Calculated properties

PBE0@PBE gives low cristobalite (O2Si) a calculated band gap of 8.17 eV. As measured, O2Si (quartz, P3121) has a band gap of 9.0 eV (approximate). PET-OMAD-S (machine-learned potential) predicts that orthorhombic Ag5InSbSn (Pmm2) has a ΔHf of 0.03 eV atom⁻¹. PBE predicts that tetragonal AgAl4Cu11 (P-4m2) (+1% isotropic strain within the (001) plane) has a lattice strain Δd/d0 of the (001) planes of -1.440 %. GFN1-xTB (tight binding) predicts that orthorhombic BN (Fmm2) (at 4 gigapascals) has a volume of 8.0 Å^3/atom. When BN (F-43m) at ambient pressure is measured, the volume is 5.91 Å³/atom (diffraction). HSE06 predicts that anatase O2Ti (-1% isotropic strain within the (110) plane) has a calculated Eg^dir of 3.877 eV. In experiments on unstrained O2Ti (anatase, I41/amd), the smallest direct gap is 3.5 eV. MEAM (force field) predicts that MnFeNi2 (C2/m) (-1% uniaxial strain along [100]) (remark: not the ground state) has an E(ε) − E(0) of 0.813 meV per atom and a uniaxial tensile stress (negative in compression) of -2.260 GPa. r²SCAN predicts that hexagonal BiMg (P-6m2) (+1% isotropic strain within the (0001) plane) (remark: doubtful: it relaxed to a cell whose proportions differ from the given one's by over 8%) has a volume of 27.8 Å^3/atom. r²SCAN predicts that tetragonal Au3Pd (I4/mmm) (uniaxial strain ∥ [001]: +0.75%) has a volume of 16.9 Å^3/atom.